Within GGA-PBEsol, monoclinic ordered Mg₀.₅Cd₀.₂₅Zn₀.₂₅Se₀.₅S₀.₅ (#5) is found to have an ε(0) of 8.

Within SCAN, B2 PdAl (#221) is found to have a D(E) averaged from about 0.2 eV below to about 0.2 eV above EF of 0.299 states/eV per atom and a Fermi-surface average of vF of 10.93 10⁵ m/s.

Li12SbAs3 (Pm-3m) was studied in PET-OMat-S+D3(BJ) (machine-learned potential), where its polycrystalline shear wave velocity equals 3.361 km s⁻¹ and its ΘD (elastic) equals 459.0 K.

Within GGA-PBEsol, tetragonal hafnium oxide (-3% (110) biaxial strain) is found to have a V/N of 10 A^3/atom. Measurements on unstrained HfO2 (P21/c) find a volume of 11.53 Å³/atom (diffraction).

rhombohedral HgPb₃Se₃Te (#160) (at p = 8 GPa) was studied in optPBE-vdW, where its min. optical phonon freq. at Γ (imag. as negative) equals 27.15 cm-1.

monoclinic tantalum sulfide Ta₂S₅ (#15) was studied in PBE0, where its calculated band gap equals 1.6 eV.

Within rVV10, trigonal ordered In₀.₅Ga₀.₅Se₀.₅Te₀.₅ (#156) (-1% (0001) biaxial strain) is found to have a V/N of 31 A^3/atom.

Within GGA-PBEsol, monoclinic Ac₄N₂O₃ (#12) is found to have a bulk modulus B0 of 79 GPa.

Within HSE, trigonal MgCd₂S₂Te (#156) (remark: without LO-TO splitting) is found to have a maximum zone-center phonon frequency (no LO-TO splitting) of 306 cm-1.

tetragonal silver copper titanium telluride Ag₂Cu₂TiTe₄ (#121) was studied in HSE, where its calculated lowest direct bandgap equals 1.789 eV.

orthorhombic zirconium silicide Zr₂Si₃ (#43) was studied in GGA-PBEsol, where its min. optical phonon freq. at Γ (imag. as negative) equals 107.0 cm-1, its λe-ph equals 0.842 and its 300 K electron mean free path equals 2.814 nm.

monoclinic AlBN₂ (#6) was studied in r2SCAN+rVV10, where its length of lattice vector a equals 3.122 Å, its lattice constant b equals 2.782 Å, its c-axis length equals 4.423 Å, its ρ_calc equals 2.905 g/cm^3, its mean nearest-neighbor separation equals 1.529 Å and its angle β between the conventional lattice vectors a and c equals 101.7 °.

Within r²SCAN, rhombohedral ordered Ba₀.₅Sr₀.₅Te (#166) (ε = +3% along [112̄0], all other strain components zero) is found to have a min. optical phonon freq. at Γ (imag. as negative) of 71.71 cm-1, a ⟨ε∞⟩ of 5.261 and a directionally averaged long-wavelength refractive index of 2.294.

tetragonal rubidium palladium fluoride Rb₂PdF₅ (#123) was studied in SevenNet-l3i5 (machine-learned potential), where its second-order elastic constant C44 equals 5.25 GPa, its νH equals 0.307, its polycrystalline longitudinal elastic wave velocity vl equals 2.849 km s⁻¹, its polycrystalline shear wave velocity equals 1.504 km s⁻¹ and its ΘD (elastic) equals 182.2 K.

Within PBEsol+DMFT, orthorhombic strontium zinc copper oxide Sr₃ZnCuO₅ (#44) is found to have a largest instantaneous d-shell magnetic moment of 0.662 μ_B.

hexagonal molybdenum mononitride (#189) was studied in r²SCAN, where its D(E) averaged from about 0.2 eV below to about 0.2 eV above EF equals 0.802 states/eV per atom, its isotropically averaged Drude plasma energy equals 4.175 eV, its intraband plasma energy for polarisation parallel to the basal plane equals 4.116 eV, its Drude plasma frequency for light polarized along c equals 4.290 eV, its product of resistivity and electron mean free path, averaged over directions equals 9.706 10⁻¹⁶ Ω m² and its bulk resistivity × MFP, basal plane equals 10.99 10⁻¹⁶ Ω m².